At the GGA-PBE level, Ta3C2 (space group P6_3/mmc) (remark: without LO-TO splitting) shows a highest Γ-point phonon frequency of 631 cm^-1.

At the GGA-PBEsol level, Cs3BrI2 (space group C2/m) (remark: without LO-TO splitting) shows a highest Γ-point phonon frequency of 74 cm^-1.

At the SevenNet-0 (machine-learned potential) level, cubic scandium mononitride (biaxially strained by +3% in the (001) plane) (remark: without LO-TO splitting) shows a highest Γ-point phonon frequency of 263 cm^-1. In the lab, ScN (Fm-3m) shows a highest zone-centre phonon of 340.7 cm⁻¹ (film, spectroscopic ellipsometry).

According to PET-OMat-S (machine-learned potential), HfW2Ti5C8 (space group C2/m) (remark: without LO-TO splitting) has a highest Γ-point phonon frequency of 731 cm^-1.

According to PET-OMat-S (machine-learned potential), Li4NBr (space group P-43m) (remark: without LO-TO splitting) has a highest Γ-point phonon frequency of 735 cm^-1.

According to MACE-MPA-0 (machine-learned potential), MgCd2Zn2S5 (space group C2/m) (remark: without LO-TO splitting) has a highest Γ-point phonon frequency of 278 cm^-1.

According to SevenNet-0 (machine-learned potential), InGaAlSb3 (space group P3m1) (remark: without LO-TO splitting) has a highest Γ-point phonon frequency of 276 cm^-1.

According to PET-OMAD-S (machine-learned potential), hcp elemental silver (space group P6_3/mmc) (-1% [0001] uniaxial strain) (remark: without LO-TO splitting) has a highest Γ-point phonon frequency of 171 cm^-1.